DFT results

Pt1 Rh2 Ru3 [P3m1], -3% biaxial strain in the (0001) plane; PBEsol; DOS at EF 1.133 states/eV per atom
ordered AlTe0.25Se0.25S0.5 [P3m1], P3m1 order with 0% unlike pairs; r2SCAN+D3(BJ) (remark: doubtful: it includes the strain energy of another functional's geometry); energy per atom referenced to the P3m1-ordered phase with 25% unlike pairs 0.187 meV per atom
Cu6CrMn2F18 [P-3m1]; PBE+U; ΔHf -2.18 eV/atom
As1 Cl1 Mg2 [R3m]; PBE+D3(BJ); shear modulus (VRH average) 8.58 GPa; VRH-averaged elastic modulus E 23.30 GPa; elastic constant C11 65.12 GPa; elastic constant C12 38.67 GPa; elastic constant C13 16.94 GPa; elastic constant C33 22.08 GPa
Al2 As3 In1 [P3m1], -2% biaxial strain in the (0001) plane; GFN1-xTB (tight binding); mean atomic volume 22.6 Å^3/atom
Hf3 S3 Sb2 [P-62m]; PBE; ΔHf -0.93 eV/atom
Hg1 Pb1 Te2 [P3m1]; r2SCAN+rVV10; ΔHf -0.16 eV/atom
BaSrMnWO6 [F-43m], at 16 GPa; PBE+U (remark: doubtful: the k-mesh, or the interpolation on it, may be too coarse); largest single-site spin moment (m_max) 3.832 μ_B
AuSn8Sb [C222], +1.5% biaxial strain in the (010) plane; vdW-DF-cx; calculated Eg 0.00 eV
Al1 Ga2 In3 N6 [Cm]; PET-MAD-S 1.6 (machine-learned potential); compression modulus 165 GPa
O2 Si1 [Fd-3m], +1.2% uniaxial strain along [111]; Vashishta (force field); mean atomic volume 17.4 Å^3/atom [experimental value: unstrained O2 Si1 (Fd-3m): volume 15.04 Å³/atom (diffraction)]
beta-MoSi2; PBE; compression modulus 207 GPa [experimental value: MoSi2 (I4/mmm): bulk modulus 210 GPa]
Ge1 Ni1 Si1 V1 [Pm]; LDA (remark: doubtful: it includes the strain energy of another functional's geometry); ΔHf -0.27 eV/atom
cubic Cs3Sb [Fm-3m], at 1.5 GPa; PBEsol; unit-cell parameter a 8.749 Å; density ρ 5.162 g cm⁻³; nearest-neighbor distance averaged over all atoms 3.788 Å; shortest center-to-vertex distance in the Cs coordination polyhedron 3.788 Å; d_max from Cs to its first coordination shell 3.788 Å; volumetric strain -9.466 % [experimental value: Cs3Sb (Fm-3m) at ambient pressure: a = 9.18 Å (powder, X-ray diffraction); Cs3Sb (cubic, Fm-3m) at ambient pressure: density 4.4 g/cm³]
C3 Ge5 [P-43m], +2% uniaxial strain along [001]; LDA; mean atomic volume 13.9 Å^3/atom
wurtzite BeO [P63mc], +0.5% biaxial strain in the (0001) plane; PBEsol; (0001) out-of-plane strain -0.191 %
Ag1 O7 Sb2 Sc1 [I-4m2], at 2.5 GPa; rVV10; mean atomic volume 14.2 Å^3/atom
Hf3 O9 Pb2 Sn1 [P-3m1]; r2SCAN+rVV10; mean atomic volume 14.0 Å^3/atom
Ag9 Au1 In2 [Cmmm], -1.6% uniaxial strain along [100]; PBEsol; electronic density of states near the Fermi level (within about 0.4 eV) 0.285 states/eV per atom; uniaxial stress (+ tensile, − compressive) -2.334 GPa
Cd1 O5 Sn2 [Cmcm]; PBE; mean atomic volume 14.6 Å^3/atom
LuInTa2O8 [P2], +3% biaxial strain in the (001) plane; PBEsol (remark: doubtful); direction-averaged hole mass mh (harmonic mean) 1.688 m₀
Fe1 Ni3 Pd3 Pt1 [P-4m2]; PBE; electronic density of states near the Fermi level (within about 0.2 eV) 1.257 states/eV per atom; spin polarization around the Fermi energy -68.15 %; largest single-site spin moment (m_max) 3.149 μ_B
Nb1 O8 Sc1 Si2 [I-4m2]; LDA (remark: doubtful: it includes the strain energy of another functional's geometry); ΔHf -3.25 eV/atom
Zr2Fe2NiSi4 [Cmce]; PBE; calculated E_CBM − E_VBM over the mesh k-points only (may exceed the true Eg, taken as 0 if below 0.1 eV) 0.00 eV